Experimentally, Al2TiO5 (Cmcm) has a = 3.6 Å (pseudobrookite, Cmcm setting, single-crystal X-ray diffraction, on the paper's own axes) and a density of 3.68 g/cm³ (theoretical full density). Calculations on β-Al2TiO5 (Cmcm) with r²SCAN yield a lattice parameter along the a axis of 3.592 Å, a cell length b of 9.347 Å, a cell length c of 9.671 Å, a ρ of 3.720 g/cc and an average nearest-neighbor distance ⟨d_NN⟩ of 1.849 Å. With r²SCAN, we obtain for Ga6As5Sb (#156) a lattice parameter along the a axis of 4.049 Å, a cell length c of 20.06 Å, a ρ of 5.331 g/cc and an average nearest-neighbor distance ⟨d_NN⟩ of 2.473 Å. Experimentally, unstrained TiS3 (P21/m) has a density of 3.22 g/cm³ (pycnometry). With r2SCAN+D3(BJ), we obtain for TiS3 (#63) (+1.5% (010) biaxial strain) a lattice parameter along the a axis of 5.049 Å, a cell length b of 17.57 Å, a cell length c of 3.451 Å, a ρ of 3.126 g/cc, an average nearest-neighbor distance ⟨d_NN⟩ of 2.247 Å and a minimum distance from S to its nearest neighbors of 2.034 Å. With r²SCAN, we obtain for BaMgCu2P2 (#164) (-0.5% (11-20) biaxial strain) a lattice parameter along the a axis of 4.053 Å, a cell length c of 7.812 Å, a ρ of 5.221 g/cc, an average nearest-neighbor distance ⟨d_NN⟩ of 2.562 Å, a minimum distance from Cu to its nearest neighbors of 2.353 Å and a longest Cu bond length in the first coordination shell of 2.363 Å. Experimentally, Te (hexagonal chains, P3121) at ambient pressure has a density of 6.25 g/cm³ (298 K). With HSE, we obtain for Te (R-3) (at 1.5 GPa) a lattice parameter along the a axis of 12.19 Å, a cell length c of 4.691 Å, a ρ of 6.317 g/cc, an average nearest-neighbor distance ⟨d_NN⟩ of 2.804 Å, a minimum distance from Te to its nearest neighbors of 2.804 Å and a longest Te bond length in the first coordination shell of 3.461 Å. Calculations on YAlSi (#109) with r²SCAN yield a lattice parameter along the a axis of 4.108 Å, a cell length c of 14.43 Å, a ρ of 3.926 g/cc and an average nearest-neighbor distance ⟨d_NN⟩ of 2.631 Å. With r2SCAN+D3(BJ), we obtain for ReMoS3Te (#156) (1.5 GPa) a lattice parameter along the a axis of 3.184 Å, a cell length c of 12.71 Å, a ρ of 7.526 g/cc, an average nearest-neighbor distance ⟨d_NN⟩ of 2.445 Å, a minimum distance from Re to its nearest neighbors of 2.343 Å and a longest Re bond length in the first coordination shell of 2.343 Å. With r²SCAN, we obtain for BeHF (I212121) (remark: doubtful: two programs disagree under PBEsol) a lattice parameter along the a axis of 4.059 Å. Calculations on Al5P2As2Sb (#160) (3 GPa) with r²SCAN yield a lattice parameter along the a axis of 3.974 Å, a cell length c of 48.85 Å, a ρ of 3.492 g/cc, an average nearest-neighbor distance ⟨d_NN⟩ of 2.402 Å, a minimum distance from As to its nearest neighbors of 2.429 Å and a longest As bond length in the first coordination shell of 2.433 Å. With HSE, we obtain for CsRbLi2BrCl3 (#8) a lattice parameter along the a axis of 15.00 Å, a cell length b of 4.205 Å, a cell length c of 7.637 Å, a ρ of 2.885 g/cc, an average nearest-neighbor distance ⟨d_NN⟩ of 2.666 Å and a conventional unit cell angle β of 90.36 deg. When WSi2 (P6222) is measured, a = 4.614, c = 6.414 Å (CrSi2 type, hexagonal, 300 K) and the density is 10.12 g/cm³ (CrSi2 type (C40), X-ray density). With r²SCAN, we obtain for hexagonal WSi2 (#180) a lattice parameter along the a axis of 4.580 Å, a cell length c of 6.609 Å, a ρ of 9.960 g/cc, an average nearest-neighbor distance ⟨d_NN⟩ of 2.563 Å, a minimum distance from Si to its nearest neighbors of 2.557 Å and a longest Si bond length in the first coordination shell of 2.669 Å. With r²SCAN, we obtain for Si4C3Ge (I-42m) (+0.8% uniaxial strain along [001]) a lattice parameter along the a axis of 4.655 Å, a cell length c of 9.300 Å, a ρ of 3.642 g/cc, an average nearest-neighbor distance ⟨d_NN⟩ of 1.971 Å, a minimum distance from Ge to its nearest neighbors of 2.240 Å and a longest Ge bond length in the first coordination shell of 2.240 Å. Experiment gives RuAl2 (orthorhombic TiSi2 type, Fddd) a = 8.011, b = 4.716, c = 8.788 Å (ceramic, powder XRD, on the paper's own axes). Experiment gives unstrained RuAl2 (Fddd) a density of 6.206 g/cm³ (X-ray). Calculations on RuAl2 (#70) (-1.5% [010] uniaxial strain) with HSE yield a lattice parameter along the a axis of 4.701 Å, a cell length b of 7.846 Å, a cell length c of 8.775 Å, a ρ of 6.362 g/cc, an average nearest-neighbor distance ⟨d_NN⟩ of 2.564 Å and a minimum distance from Al to its nearest neighbors of 2.564 Å. With r²SCAN, we obtain for VCrPt4 (Pmmm) (remark: doubtful) a lattice parameter along the a axis of 2.770 Å, a cell length b of 3.768 Å, a cell length c of 8.397 Å, a ρ of 16.73 g/cc, an average nearest-neighbor distance ⟨d_NN⟩ of 2.696 Å and a minimum distance from Pt to its nearest neighbors of 2.681 Å. With r²SCAN, we obtain for VCuAl (#129) a lattice parameter along the a axis of 3.065 Å, a cell length c of 8.442 Å, a ρ of 5.923 g/cc and an average nearest-neighbor distance ⟨d_NN⟩ of 2.506 Å. With r²SCAN, we obtain for NaFeS3 (#148) (-1% (0001) biaxial strain) a lattice parameter along the a axis of 5.898 Å, a cell length c of 18.82 Å, a ρ of 3.075 g/cc, an average nearest-neighbor distance ⟨d_NN⟩ of 2.331 Å, a minimum distance from Na to its nearest neighbors of 2.851 Å and a longest Na bond length in the first coordination shell of 3.356 Å.